Calculations on Cs2Fe2IBr5 (Cm) with DFT-PBEsol yield a magnetic moment per atom of 0.8 μB/atom.
Calculations on Ti4IrCo (110) (P4/mmm) (film 8.5 angstroms in thickness) with DFT-r2SCAN yield a magnetic moment per atom of 0.2 μB/atom.
With DFT-HSE06, we obtain for SrCrNiP2 (100) (I-4m2) (film 3.8 angstroms in thickness) a magnetic moment per atom of 0.7 μB/atom.
With DFT-PBEsol, we obtain for TiNb2V (110) (F-43m) (film 4.5 angstroms in thickness) a magnetic moment per atom of 0.0 μB/atom.
Calculations on a (110) film of Sn3AsTe2 (about 12 Å thick (on the ordered crystal's own axes), with Ti for the outermost Sn) with DFT-r2SCAN yield a magnetic moment per atom of 0.2 μB/atom.
Calculations on WFePt2 (I4/mmm) with vdW-DF-C09 yield a magnetic moment per atom of 0.5 μB/atom.
Calculations on PrTiGe (P4/nmm) with mBEEF yield a magnetic moment per atom of 1.6 μB/atom.
Calculations on KRhF6 (11-20) (R-3) (film 3.7 angstroms in thickness) with DFT-HSE06 yield a magnetic moment per atom of 0.2 μB/atom.
Calculations on Ba4Cu4Co2O4SeS3 (Amm2) with DFT-r2SCAN (remark: doubtful: the cells may be in different spin or electronic states, so their differences needn't come from the stated change) yield a magnetic moment per atom of 0.3 μB/atom.
With DFT-r2SCAN, we obtain for Hf4CoAg (P4/mmm) a magnetic moment per atom of 0.2 μB/atom.
Calculations on Co4Pd5PtNi2 (P1) with DFT-PBEsol yield a magnetic moment per atom of 0.9 μB/atom.
Calculations on Mn2Zn5 (100) (C2/c) (film 11.7 angstroms in thickness) with DFT-PBEsol (remark: not the ground state) yield a magnetic moment per atom of 0.8 μB/atom.
Calculations on MnFe2Ni2 (0001) (R-3m) (film 8.0 angstroms in thickness) with HISS (remark: doubtful: the cells may be in different spin or electronic states, so their differences needn't come from the stated change) yield a magnetic moment per atom of 2.4 μB/atom.
With DFT-PBEsol, we obtain for a thin (100)-oriented layer of Rb2CdF2Cl2 (thickness: approx. 9 Å, indexing: ordered cell, substitution: Cu for outermost Cd) (remark: doubtful) a magnetic moment per atom of 0.1 μB/atom.
Calculations on Mn2ZrGe2 (100) (I4/mmm) (film 5.6 angstroms in thickness) with DFT-PBEsol yield a magnetic moment per atom of 0.9 μB/atom.
Calculations on a (111) film of Pd2Ni6N (about 8 Å thick (on the ordered crystal's own axes), with Co for the outermost Ni) with DFT-r2SCAN yield a magnetic moment per atom of 0.8 μB/atom.
With DFT-r2SCAN, we obtain for NdAlH6 (11-20) (R-3m) (film 6.3 angstroms in thickness) a magnetic moment per atom of 0.4 μB/atom.
With AM05, we obtain for SrLaNiO4 (I4mm) a magnetic moment per atom of 0.0 μB/atom.
With DFT-PBEsol, we obtain for RhPd4Ni4 (110) (I4/mmm) (film 11.2 angstroms in thickness) a magnetic moment per atom of 0.6 μB/atom.
With r²SCAN+rVV10, we obtain for the (001) surface of CsVSe2 (C2/c) (10.6 Å film) a magnetic moment per atom of 0.5 μB/atom.
With LDA+U, we obtain for TiVO4 (110) (I4_1md) (film 11.4 angstroms in thickness) a magnetic moment per atom of 0.2 μB/atom.
Calculations on Ca2CrNbO6 (010) (P2_1/c) (film 11.0 angstroms in thickness) with HSE12 (remark: not the ground state) yield a magnetic moment per atom of 0.3 μB/atom.
Calculations on the (010) surface of MnRh6Al5 (Cmmm) (12.6 Å film) with DFT-HSE06 yield a magnetic moment per atom of 0.4 μB/atom.
With DFT-PBEsol, we obtain for CaFeNiAs2 (100) (I-4m2) (film 7.9 angstroms in thickness) (remark: not the ground state) a magnetic moment per atom of 0.3 μB/atom.
With DFT-PBEsol, we obtain for NiPt (C2/m) a magnetic moment per atom of 0.5 μB/atom. Experiment gives Ni0.5Pt0.5 (alloy, Fm-3m) a saturation moment per atom of 0.22 μB (average moment per atom).
Calculations on Rh2NiAl (110) (Fm-3m) (film 10.4 angstroms in thickness) with DFT-HSE06 yield a magnetic moment per atom of 0.5 μB/atom.
With DFT-HSE06, we obtain for Mn2Bi3 (0001) (R-3c) (film 8.7 angstroms in thickness) a magnetic moment per atom of 1.6 μB/atom.
With HSE12, we obtain for CrGe2 (001) (Pnma) (film 8.2 angstroms in thickness) a magnetic moment per atom of 1.0 μB/atom.
With DFT-PBEsol, we obtain for a thin (100)-oriented layer of BaYb2NiO5 (film thickness ~7 Å) (remark: doubtful: the cells may be in different spin or electronic states, so their differences needn't come from the stated change) a magnetic moment per atom of 0.1 μB/atom.
With r²SCAN+rVV10, we obtain for Fe2Ni3 (C2/m) a magnetic moment per atom of 1.6 μB/atom. In experiments on Fe0.4Ni0.6 (alloy, Fm-3m), the saturation moment per atom is 1.5 μB (magnetisation).
Calculations on VNbO4 (001) (I4_1/a) (film 5.1 angstroms in thickness) with BEEF-vdW yield a magnetic moment per atom of 0.3 μB/atom.
With HISS, we obtain for a thin (001)-oriented layer of MnGaSn (~12 Å thick, outermost Sn replaced by Ge) a magnetic moment per atom of 1.3 μB/atom.